Calculated properties

PET-OMat-S (machine-learned potential) predicts that In4GaAs5 [Imm2] has a transverse sound velocity vt of the polycrystalline aggregate of 2.264 km/s and a Debye temperature ΘD from the average sound velocity of 245.9 K. r²SCAN predicts that TlPtTiLi [F-43m] has a formation enthalpy of -0.5 eV/atom. GGA-PBEsol gives IrFeSi8 [Cmmm] an incompressibility of 158 GPa. MS-PBEl predicts that Al4Au3Pt3Ca2 [Cmmm] (remark: doubtful) has an electronic DOS in a window of about ±0.4 eV centered on the Fermi energy of 0.427 states/eV per atom. GGA-PBEsol gives CdSc4C2S [P-6m2] a formation enthalpy of -0.9 eV/atom. GGA-PBEsol gives zinc-blende GaN [F-43m] (-2% biaxial strain in the (110) plane) an E_strained − E_unstrained of 11.84 meV/atom and an average in-plane stress (σxx + σyy)/2 (tensile > 0) of -8.346 GPa. GGA-PBEsol gives BaZn2GeSn [I4mm] a volume per atom of 23 Å³ per atom. SCAN predicts that Ru3Sc3Ge2Si [P-62m] (remark: doubtful: it includes the strain energy of another functional's geometry) has a formation enthalpy of -1.0 eV/atom. SG4 predicts that HfCuRhIn [F-43m] (remark: without LO-TO splitting) has a top zone-centre optical mode of 175 1/cm. r²SCAN gives Ga3InPSb2As [Pmm2] (uniaxial strain ε = -3% along [001]) a volume per atom of 26 Å³ per atom. GGA-PBEsol predicts that Cu2Ge4Sb5As [Cm] has a volume per atom of 26 Å³ per atom. PET-OMAD-S (machine-learned potential) gives TiGe3C4 [P3m1] a softest optical mode frequency at q = 0 (negative if unstable) of 99.35 1/cm, a directionally averaged lattice thermal conductivity κL at 300 K of 113.5 W/m-K, a lattice thermal conductivity κ⊥ (normal to c) at 300 K of 138.6 W/m-K, a κL along the c axis at 300 K of 63.28 W/m-K and a directionally averaged lattice thermal conductivity at 300 K without isotope scattering of 226.7 W/m-K. vdW-DF-cx predicts that AlHfC2 [P4/mmm] has a volume per atom of 11 Å³ per atom. HSE gives PtFrCl5F [Cm] an electronic DOS in a window of about ±0.4 eV centered on the Fermi energy of 0.795 states/eV per atom and a highest zone-center phonon frequency of the computed cell of 523.8 1/cm. HSE gives InScS2 [R-3m] ((0001) biaxial strain, ε = -1.5%) a lattice parameter along the a axis of 3.699 Å, a c of 22.55 Å, a mass per unit volume of 4.174 g/cm³, a nearest-neighbor distance averaged over all atoms of 2.722 Å, a distance from sulfur to the closest atom in its first coordination shell of 2.580 Å and a distance from S to its farthest first-shell neighbor of 2.580 Å. r²SCAN predicts that m-hafnium oxide (remark: without LO-TO splitting) has a top zone-centre optical mode of 782 1/cm. When HfO2 (P21/c) is measured, the highest zone-centre phonon is 773 cm⁻¹ (Raman scattering).